{"compound": "1T-platinum ditelluride", "method": "vdW-DF-cx", "volume [Å³ per atom]": 24.5, "experimental value": "volume = 24.43 Å³/atom (diffraction)"}
{"compound": "Cr2S3", "space_group": "Immm", "method": "r²SCAN+rVV10", "maximum local moment m_max [μB]": 2.71, "net magnetization [T]": 0.00, "energy advantage of parallel spin alignment over the best alternative arrangement [meV per magnetic atom]": -44.3, "experimental value": "Cr2S3 (β, R-3): ordered moment = 1.72 μB (for Cr, 4.2 K, Cr I site)"}
{"compound": "orthorhombic SrZnSnSe4", "space_group": "I222, no. 23", "method": "r²SCAN+rVV10", "volume [Å³ per atom]": 27.6}
{"compound": "tetragonal SrTlIn2", "space_group": "P4/mmm, no. 123", "method": "r²SCAN+rVV10", "volume [Å³ per atom]": 28.2}
{"compound": "orthorhombic RbSm2CuS4", "space_group": "Cmcm, no. 63", "method": "r²SCAN", "remark": "4f moments left out", "magnetic moment per atom [μ_B/atom]": 0.00}
{"compound": "NaSbTe2", "space_group": "R-3m", "method": "GGA-PBEsol", "computed smallest valence-to-conduction band separation at the same k-point [eV]": 1.04, "experimental value": "NaSbTe2 (alloy, Fm-3m): band gap = 0.47 eV"}
{"compound": "zirconium tin carbide MAX phase", "space_group": "P6_3/mmc, no. 194", "method": "r²SCAN", "solar absorptance of a flat surface [%]": 47, "localized surface plasmon resonance quality factor −ε1/ε2 at 450 nm": 0.00, "reflectance at 450 nm [%]": 50, "reflectance difference between polarizations at 450 nm [points]": 2}
{"compound": "trigonal cesium hexafluorohafnate", "space_group": "P-3m1, no. 164", "system": "gap: own, wavelength: 589, thickness: 500", "method": "r²SCAN with independent particles and r²SCAN's gap, at long wavelengths", "n(0) (IPA)": 1.55, "zero-frequency birefringence at the independent-particle level": 0.018}
{"compound": "pyrite-type PbO2", "space_group": "Pa-3", "method": "r²SCAN", "formation enthalpy [eV atom⁻¹]": -0.93, "experimental value": "PbO2 (β, tetragonal, P42/mnm): formation enthalpy = -276.6 kJ/mol (298 K)"}
{"compound": "orthorhombic silver aluminate", "method": "r²SCAN", "magnetic moment per atom [μ_B/atom]": 0.00}
{"compound": "orthorhombic chrome carbide", "space_group": "Cmcm, no. 63", "system": "wavelength: 633, thickness: 10", "method": "PBEsol, from the optical spectrum", "ωp,intra [eV]": 3.81}
{"compound": "orthorhombic Hg2GeO4", "space_group": "Fddd, no. 70", "method": "r²SCAN", "computed smallest valence-to-conduction band separation at the same k-point [eV]": 1.58}
{"compound": "monoclinic PbCu2O2", "space_group": "C2/c, no. 15", "method": "r²SCAN", "volume [Å³ per atom]": 15.0, "experimental value": "volume = 15.08 Å³/atom (diffraction)"}
{"compound": "rhombohedral strontium nitride fluoride", "space_group": "R-3m, no. 166", "method": "r²SCAN", "computed smallest valence-to-conduction band separation at the same k-point [eV]": 2.06}
{"compound": "titanium dioxide-II", "system": "temperature: 300", "method": "r²SCAN", "LTC in the direction of easiest heat flow at 300 K from the phonon Boltzmann equation at the r2SCAN level [W/(m K)]": 9.11, "isotope-pure κph at T = 300 K, averaged over directions (BTE, r2SCAN) [W/(m K)]": 7.66, "four-phonon contribution to the total scattering rate of heat-carrying phonons at 300 K (BTE, r2SCAN) [%]": 6, "r2SCAN BTE mean free path Λ50 at 50% thermal conductivity accumulation at 300 K [nm]": 21.5}
{"compound": "wurtzite boron phosphide", "space_group": "P6_3mc, no. 186", "method": "r²SCAN", "magnetic moment per atom [μ_B/atom]": 0.00}
{"compound": "monoclinic lithium tetrasilicate", "space_group": "P2, no. 3", "method": "r²SCAN+rVV10", "volume [Å³ per atom]": 14.2}
{"compound": "LiScO2", "space_group": "I41/amd", "method": "HSE", "volume [Å³ per atom]": 10.1}
{"compound": "orthorhombic IrSbSe", "space_group": "Pmn2_1, no. 31", "method": "r²SCAN+rVV10", "formation enthalpy [eV atom⁻¹]": -0.52}
{"compound": "tetragonal Li2Tl2In", "space_group": "I4/mmm, no. 139", "method": "r²SCAN", "solar absorptance of a flat surface [%]": 22, "localized surface plasmon resonance quality factor −ε1/ε2 at 250 nm": 1.62, "reflectance at 250 nm [%]": 64, "visible light transmission (VLT) at 10 nm film thickness [%]": 14}
{"compound": "tetragonal ZrZnGaAl", "space_group": "I4/mmm, no. 139", "method": "r²SCAN", "computed band-gap energy [eV]": 0.00}
{"compound": "trigonal LaAgZnAsP", "space_group": "P3m1, no. 156", "method": "r²SCAN", "computed band-gap energy [eV]": 0.69}
{"compound": "HfSiTe4", "space_group": "C2/m", "method": "HSE", "computed band-gap energy [eV]": 0.79}
{"compound": "Sn3O2F2", "space_group": "P-421c", "method": "r²SCAN with independent particles and HSE06's gap, at long wavelengths", "zero-frequency birefringence at the independent-particle level": 0.035, "n(0) (IPA)": 1.94}